## monoclinic ordered Cd0.25Zn0.75Te in Pm
DFT-LDA results
formation energy: -0.4 eV per atom

## orthorhombic ordered In0.5Ga0.5N in Pmn21
GW (G0W0@PBE) results
calculated band-gap energy: 1.2 eV
measured: In0.5Ga0.5N (alloy, wurtzite, P63mc): band gap = 1.75 eV (film, 295 K, optical absorption)

## triclinic Zr4Hf3N7 in P-1, oxygen-for-nitrogen substitution (O_N) (next to 6 Zr), 1 in 14
r2SCAN+D3(BJ)-ATM results
DOS within ~0.4 eV of EF: 0.306 states/eV per atom

## orthorhombic Fe2BaSe3 in Pnma, (001) slab, 4.5 Å film
GGA-PBE results
remark: not the ground state; doubtful: it includes the strain energy of another functional's geometry
specific surface energy: 0.4 J/m²

## orthorhombic PtIrGe2 in Pmn21, (100) slab, 5.5 Å film
GGA-PBEsol results
work function Φ: 4.8 eV

## tetragonal AlIn6As7 in I-4m2, neutral arsenic self-interstitial (As_i), 28-atom cell, from the pure elements
SevenNet-l3i5 (machine-learned potential) results
E_f: 2.1 eV

## Ni2PAsS2 in P21, (001) surface, 5.6 Å film
GGA-PBE results
DOS within ~0.2 eV of EF: 0.786 states/eV per atom

## orthorhombic ordered Si0.5Sn0.5 in Pmma
r²SCAN results
formation energy: 0.2 eV per atom